DFT results

We ran DFT-LDA on C5H6IN3O2 [No. 19] (at 2 GPa) and found that its calculated minimum direct energy gap is 1.316 eV. Measurements on C5H6IN3O2 (P212121) at ambient pressure find an optical gap of 2.53 eV (UV-Vis transmission cutoff).
We ran GGA-PBEsol on HfTi4N [No. 15] and found that its heat of formation is -0.71 eV atom⁻¹.
When TiV5C4 [P4/m] is calculated with RPA@r2SCAN, the heat of formation is -0.38 eV atom⁻¹.
When NpCu4Al8 [No. 139] is calculated with GGA-PBEsol, the maximum atom-resolved spin moment is 3.629 μB.
When NaZnBiSb [No. 139] is calculated with GGA-PBEsol (remark: without LO-TO splitting), the highest phonon wavenumber at q = 0 (without LO–TO splitting) is 168 cm⁻¹.
We ran PBEsol+D3 on Na2Zn2AsP [No. 115] (remark: doubtful: the gap is so narrow that the bands may be inverted) and found that its electron effective mass is 0.02 mₑ.
We ran WC on Rb2Sc2Sb2S [I4/mmm] (on the lattice of Rb2Sc2Bi2S) and found that its D(E) averaged from about 0.2 eV below to about 0.2 eV above EF is 0.280 states/eV per atom.
When Fe2AgGa3 [No. 123] is calculated with GGA-PBEsol (remark: without LO-TO splitting), the highest phonon wavenumber at q = 0 (without LO–TO splitting) is 251 cm⁻¹.
We ran r²SCAN on ordered Mg0.125Zn0.875S [No. 121] and found that its reciprocal of the direction-averaged inverse hole effective mass is 0.436 mₑ.
We ran HSE06+D3 on NaTlBr2Cl2 [No. 8] and found that its electron effective mass is 0.50 mₑ.
When Pt4In3Sn [No. 139] is calculated with HSE, the D(E) averaged from about 0.2 eV below to about 0.2 eV above EF is 0.249 states/eV per atom.
When anatase HfO2 is calculated with MACE-MPA-0 (machine-learned potential), the volume per atom is 14.2 Å³ per atom. Experiment gives HfO2 (P21/c) a volume of 11.53 Å³/atom (diffraction).
When Rb2O8IBr [No. 119] (at 5 GPa) is calculated with PET-OMAD-S (machine-learned potential), the volume per atom is 16.7 Å³ per atom.
When BaLa2SnO6 [No. 148] is calculated with DFT-LDA, the reciprocal of the direction-averaged inverse hole effective mass is 1.081 mₑ.
We ran r²SCAN on SrAg3Al2 [No. 191] (+1.5% uniaxial strain along [0001]) and found that its a-axis lattice constant is 5.762 Å, its cell length c is 4.330 Å, its mass density is 6.204 g/cm3, its average nearest-neighbor distance is 2.830 Å, its shortest bond length from Ag to its first coordination sphere is 2.730 Å and its distance from silver to the furthest atom in its first coordination sphere is 2.881 Å.
We ran HSE on Sc4TiCd5 [P4/mmm] (+0.5% biaxial strain in the (110) plane) and found that its D(E) averaged from about 0.2 eV below to about 0.2 eV above EF is 0.535 states/eV per atom, its spin polarization near EF is -4.91 % and its maximum atom-resolved spin moment is 1.183 μB.
We ran r²SCAN on Mg2TiNbIr2Zn2 [No. 115] and found that its C33 is 197.3 GPa, its C44 is 83.25 GPa, its VRH Poisson's ratio is 0.343, its polycrystalline longitudinal elastic wave velocity vl is 4.911 km/s, its polycrystalline transverse sound velocity is 2.403 km/s and its Debye temperature from elastic constants is 323.2 K.
We ran r2SCAN+D3(BJ) on C14H10Br2 [P21/c] and found that its reciprocal of the direction-averaged inverse hole effective mass is 5.056 mₑ.
We ran optPBE-vdW on V5CrRu4 [No. 123] and found that its heat of formation is -0.25 eV atom⁻¹.
When CsRb3Gd4Se8 [No. 166] is calculated with HSE, the compression modulus is 36 GPa.
We ran r²SCAN on Zr5Mo [No. 65] (at 16 GPa) and found that its a-axis lattice constant is 4.815 Å, its b lattice parameter is 14.69 Å, its cell length c is 3.265 Å, its mass density is 7.937 g/cm3, its average nearest-neighbor distance is 2.811 Å and its average of the 14 shortest interatomic distances from the Zr site is 3.140 Å.
When Nb2MnFeIr2Al2 [No. 115] is calculated with PBEsol+DMFT, the largest persistent d-electron local moment in the paramagnet is 1.048 μB, the largest instantaneous d-shell moment m_inst is 1.903 μB and the quasiparticle mass renormalization is 2.513.
When Al4B3P7 [No. 44] is calculated with r²SCAN, the volume per atom is 16.4 Å³ per atom.
We ran HSE06+D3(BJ) on SnV2S5Te [No. 156] (+1.5% biaxial strain in the (0001) plane, other dimensions held) and found that its magnetic moment is 0.22 Bohr magnetons per atom.